SevenNet-l3i5 (machine-learned potential) gives MgPbSnTe₄Zn in P2/m, #10 an E_f of -0.39 eV/atom.

DFT-PBEsol gives O₂Si in Ama2, #40 a maximum zone-centre vibrational frequency of the computational cell of 1184 cm^-1.

DFT-PBEsol gives Al₂CrN₃ in C2/m, #12 a volume of 8.4 A^3/atom.

r2SCAN+D4 predicts that BaCu₄La in P6/mmm, #191 (at the lattice parameters of BaLaZn₄) has a density of states N(E) averaged over approximately EF ± 0.2 eV of 0.547 states/eV per atom.

DFT-PBEsol gives Hf₂Pb in I4/mmm, #139 a lowest optical-branch frequency at the BZ center (negative for an imaginary mode) of 121.2 cm^-1.

DFT-PBEsol predicts that CoNi3Mn2 in P3m1 has a density of states N(E) averaged over approximately EF ± 0.2 eV of 1.283 states/eV per atom, a spin polarization around the Fermi energy of -35.21 %, a Hill-averaged shear modulus GH of 126.6 GPa, an E_Hill of 325.8 GPa, a stiffness matrix element C11 of 464.4 GPa and a stiffness matrix element C12 of 180.3 GPa.

DFT-PBEsol gives CuLaSe₂ in C2/m, #12 an E_f of -1.27 eV/atom.

DFT (LDA) predicts that chalcopyrite ZnSnP2 in I-42d (+1.6% uniaxial strain along [001]) has a lowest optical-branch frequency at the BZ center (negative for an imaginary mode) of 83.74 cm^-1.

WC gives N₃Ta₂Zr in P6̄2c, #190 (remark: doubtful: it includes the strain energy of another functional's geometry) an E_f of -1.69 eV/atom.

r2SCAN+D3(BJ)-ATM gives FrLaO₂ in P6₃/mmc, #194 (at the lattice parameters of FrYO₂) (remark: without LO-TO splitting) a top zone-centre optical mode of 496 cm^-1.

DFT-r2SCAN predicts that Ba₃La in P6̄m2, #187 has a theoretical energy gap of 0.00 eV.

DFT-PBEsol gives wurtzite ZnTe in P63mc (+2.25% shear strain between [0001] and [1-100]) a ΔE vs. the undeformed cell of 0.855 meV/atom and a shear stress of 0.435 GPa.

r2SCAN+D3(BJ) predicts that ClHNa₂O in P2₁/m, #11 has an E_f of -1.75 eV/atom.

DFT-HSE06 gives Zn2SSe in R3m a theoretical energy gap of 2.63 eV.

MACE-MPA-0 (machine-learned potential) gives TaCr2C2N in Amm2 a volume of 9.2 A^3/atom.

DFT-r2SCAN predicts that CoRe₂Sn₃ in Cmmm, #65 (at the lattice parameters of Mn₂CoSn₃) has a spin polarization around the Fermi energy of -8.99 % and a maximum local spin moment of 1.687 μB.

r2SCAN+D3(BJ) predicts that CoFeS₂ in P4̄m2, #115 has a volume of 15.5 A^3/atom.

DFT-HSE06 gives Hg3MgS2Se2 in Cmm2 an effective mass of electrons of 0.09 m0.

PBEsol+D3(BJ) predicts that InAl3N2As2 in P3m1 (+3.6% shear strain between [1-100] and [11-20]) has a density of states N(E) averaged over approximately EF ± 0.2 eV of 0.076 states/eV per atom.

PET-MAD-S 1.6 (machine-learned potential) gives Al₄As₂NP in P4̄2m, #111 ((001)-plane biaxial strain: -2%) a volume of 18.0 A^3/atom.

DFT-r2SCAN predicts that rock-salt BaO in Fm-3m (+1.2% biaxial strain in the (001) plane) (remark: without LO-TO splitting) has a top zone-centre optical mode of 130 cm^-1. Measurements on unstrained BaO (Fm-3m) find a highest zone-centre phonon of 146 cm⁻¹ (infrared TO mode).

PBEsol0 gives NiWO4 in P2/c (-1% biaxial strain in the (001) plane) (remark: not the ground state) a theoretical energy gap of 4.07 eV. In experiments on unstrained NiWO4 (monoclinic wolframite, P2/c), the band gap is 3.0 eV (powder, 300 K, optical absorption).

MACE-MPA-0 (machine-learned potential) predicts that MnS₂ in Pa3̄, #205 (remark: without LO-TO splitting) has a top zone-centre optical mode of 357 cm^-1. When MnS2 (pyrite, Pa-3) is measured, the highest zone-centre phonon is 480 cm⁻¹ (powder, Raman scattering in diamond anvil cell).

SevenNet-l3i5 (machine-learned potential) gives CsIrS₂ in R3̄m, #166 (remark: without LO-TO splitting) a top zone-centre optical mode of 308 cm^-1.